{"formula": "monoclinic SrCaZn4P4", "sg": "C2/m", "xc": "DFT (PBEsol)", "heat of formation [eV atom⁻¹]": -0.71}
{"formula": "In", "case": "(001) slab, thickness of about 12 Å, with substitution of the outermost In by Ti", "xc": "DFT (PBE)", "spin polarization near E_F [%]": 30.61}
{"formula": "InScAl2O6", "sg": "P21/c", "case": "(010) surface, 5.1 Å film", "xc": "DFT (PBEsol)", "surface formation energy [J m⁻²]": 1.18}
{"formula": "cubic HfO2", "sg": "Fm-3m", "xc": "DFT (PBE)", "mean atomic volume [A^3/atom]": 10.7, "expt.": "volume 11.15 Å³/atom (diffraction)"}
{"formula": "orthorhombic SnGeO4", "sg": "Cmmm", "case": "(010) slab, 10.0 Å thin film", "xc": "DFT (PBEsol)", "conduction band minimum below the vacuum level [eV]": 6.42}
{"formula": "monoclinic GaAlSb2", "sg": "Pm", "case": "neutral Ga-site vacancy (site 2 of 3), pure-element reservoirs, 24-atom supercell", "xc": "DFT (PBEsol)", "remark": "doubtful", "defect formation enthalpy ΔH_f [eV]": 2.10}
{"formula": "rhombohedral In3Al2P4As", "sg": "R3m", "case": "(11-20) slab, 4.0 Å thin film", "xc": "PBEsol+D3(BJ)", "IP [eV]": 5.47}
{"formula": "hexagonal TaNbW2S4Se4", "sg": "P-6m2", "xc": "PET-OMat-S (machine-learned potential)", "remark": "doubtful: it includes the strain energy of another functional's geometry", "heat of formation [eV atom⁻¹]": -0.78}
{"formula": "SnO2", "case": "(100) slab, thickness of about 7 Å, with substitution of the outermost O by S", "xc": "PBE0@PBE", "computed minimum direct band gap [eV]": 1.786}
{"formula": "rhombohedral InGaAl2O6", "sg": "R3", "xc": "r²SCAN+D4", "average electron effective mass [m_0]": 0.32}
{"formula": "monoclinic Si5C3Ge2", "sg": "Cm", "case": "neutral Si-site vacancy (site 2 of 3), 30-site supercell", "xc": "PBE+D3(BJ)", "mean density of states in a window of roughly ±0.4 eV centred on E_F [states/eV per atom]": 0.131}
{"formula": "rhombohedral GaAl3O6", "sg": "R3", "case": "Ga-site Si, substituted fraction x = 1/4", "xc": "DFT-LDA", "ΔE_sub [eV]": 1.55}
{"formula": "tetragonal Mg4ZnO5", "sg": "I4/mmm", "xc": "rigid-ion Morse (force field)", "remark": "without LO-TO splitting", "highest Γ-point phonon frequency [cm-1]": 683}
{"formula": "tetragonal Zn2TiO4", "case": "Zn-site Ga (4-fold site), substituted fraction x = 1/8", "xc": "HSE06 hybrid DFT", "remark": "doubtful", "computed maximum gap around the Fermi energy [eV]": 2.884, "M_tot per cell [μ_B]": 0.998, "maximum local spin moment [μ_B]": 0.437, "expt.": "undoped Zn2TiO4 (cubic inverse spinel, Fd-3m): optical gap 3.56 eV (direct Tauc plot, phase assigned within multiphase powder, diffuse reflectance Tauc plot)"}
{"formula": "rhombohedral TlBiS2", "sg": "R-3m", "case": "neutral S interstitial, 28-atom supercell at +1.5% (0001) epitaxial strain", "xc": "HSE06@PBE", "computed maximum gap around the Fermi energy [eV]": 1.027, "computed energy gap between occupied and unoccupied states [eV]": 1.027, "expt.": "undoped TlBiS2 (R-3m): band gap 0.4 eV"}
{"formula": "SnPtS2Se2", "case": "sheet", "xc": "r2SCAN meta-GGA", "average electron effective mass [m_0]": 0.50}